Computed values

DFT-r2SCAN predicts that MgBeCd4Se2Te4 (space group C2) (-1% uniaxial strain along [010]) (remark: without LO-TO splitting) has an ω_max(Γ) of 409 1/cm. DFT-PBEsol predicts that CrFeB2 (space group Amm2, No. 38) (remark: without LO-TO splitting) has an ω_max(Γ) of 803 1/cm. DFT-r2SCAN gives Ni2AuSn (space group Fm-3m, No. 225) (remark: without LO-TO splitting) an ω_max(Γ) of 195 1/cm. HSE12 predicts that V2In3 (space group C2/m, No. 12) (remark: without LO-TO splitting) has an ω_max(Γ) of 337 1/cm. BLYP+D3(BJ) predicts that BiAsSe3 (space group R3m) (remark: without LO-TO splitting) has an ω_max(Γ) of 217 1/cm. rVV10 gives W2TiMoTe8 (space group P-6m2, No. 187) (uniaxially strained by -0.75% along [11-20]) (remark: without LO-TO splitting) an ω_max(Γ) of 266 1/cm. DFT-r2SCAN predicts that CsBr3 (space group R-3m) (remark: without LO-TO splitting) has an ω_max(Γ) of 169 1/cm. r2SCAN+D3(BJ) predicts that TaNb2Te6H3 (space group Cm) (remark: without LO-TO splitting) has an ω_max(Γ) of 991 1/cm. HISS gives Mg2Sn2P3As (space group C2, No. 5) (remark: without LO-TO splitting) an ω_max(Γ) of 370 1/cm. DFT (LDA) gives RbCa2BO3Br2 (space group R32, No. 155) (remark: without LO-TO splitting) an ω_max(Γ) of 1242 1/cm. DFT (LDA) gives Co3Ni (space group Pm-3m, No. 221) (P = 1.5 GPa) (remark: without LO-TO splitting) an ω_max(Γ) of 275 1/cm. DFT-HSE06 gives MgO2 (space group Pa-3) (-3% biaxial strain in the (001) plane) (remark: without LO-TO splitting) an ω_max(Γ) of 1004 1/cm. HSE12s gives SrHg2In2 (space group I4/mmm, No. 139) (remark: without LO-TO splitting) an ω_max(Γ) of 123 1/cm. DFT-r2SCAN gives δ-AuSn (+2.4% (0001) biaxial strain) (remark: without LO-TO splitting) an ω_max(Γ) of 166 1/cm. DFT-HSE06 predicts that AlZr3Ti2 (space group P4/mmm) (remark: without LO-TO splitting) has an ω_max(Γ) of 279 1/cm. DFT-PBEsol predicts that Ta3NbN2 (space group P3m1, No. 156) (remark: without LO-TO splitting) has an ω_max(Γ) of 584 1/cm. PET-OMat-S (machine-learned potential) predicts that Mo2CuRuNi2Ga2 (space group C222, No. 21) (remark: without LO-TO splitting) has an ω_max(Γ) of 270 1/cm. optB88-vdW predicts that CsLiH2 (space group R3m, No. 160) (remark: without LO-TO splitting) has an ω_max(Γ) of 842 1/cm. DFT-PBEsol gives Al3P2As (space group P-4m2, No. 115) (P = 2 GPa) (remark: without LO-TO splitting) an ω_max(Γ) of 472 1/cm. DFT-PBEsol predicts that TiZr2MoN4 (space group P3m1, No. 156) (remark: without LO-TO splitting) has an ω_max(Γ) of 567 1/cm. MACE-MPA-0 (machine-learned potential) predicts that V2IrCu (space group P4/mmm, No. 123) (remark: without LO-TO splitting) has an ω_max(Γ) of 228 1/cm. DFT-r2SCAN gives C40 chromium disilicide (-3% biaxial strain in (0001), no Poisson relaxation) (remark: without LO-TO splitting) an ω_max(Γ) of 534 1/cm. In experiments on unstrained CrSi2 (P6422), the highest zone-centre phonon is 456 cm⁻¹ (single crystal, 295 K, circularly polarised Raman). HISS gives TaNiSi (space group F-43m, No. 216) (-1% (001) biaxial strain) (remark: without LO-TO splitting) an ω_max(Γ) of 334 1/cm. PET-OMat-S (machine-learned potential) gives YHfZr2 (space group P4/mmm, No. 123) (remark: without LO-TO splitting) an ω_max(Γ) of 145 1/cm. DFT-PBEsol gives NiPtAs2 (space group P-3m1, No. 164) (remark: without LO-TO splitting) an ω_max(Γ) of 261 1/cm. DFT-PBEsol predicts that Sr2BiO2 (space group I4/mmm, No. 139) (remark: without LO-TO splitting) has an ω_max(Γ) of 388 1/cm. DFT-PBEsol predicts that BaPbZr2O6 (space group Imm2, No. 44) (remark: without LO-TO splitting) has an ω_max(Γ) of 788 1/cm. HSE06+D3 predicts that bismuth thiobromide (BiSBr) (space group P21/m, No. 11) (remark: without LO-TO splitting) has an ω_max(Γ) of 265 1/cm. Experiment gives BiSBr (Pnma) a highest zone-centre phonon of 286.7 cm⁻¹ (Raman spectroscopy). DFT-HSE06 gives Zr2ReRh (space group P4/mmm) (remark: without LO-TO splitting) an ω_max(Γ) of 284 1/cm. DFT-PBEsol predicts that Sc6SiGeC2 (space group Fm-3m) (-1.6% biaxial strain in the (001) plane) (remark: without LO-TO splitting) has an ω_max(Γ) of 623 1/cm. DFT-HSE06 gives Tl3H2F (space group I4/mmm, No. 139) (remark: doubtful: it relaxed to a cell whose proportions differ from the given one's by over 8%; without LO-TO splitting) an ω_max(Γ) of 889 1/cm. DFT-r2SCAN gives V2Ga (space group I4/mmm, No. 139) (remark: without LO-TO splitting) an ω_max(Γ) of 266 1/cm.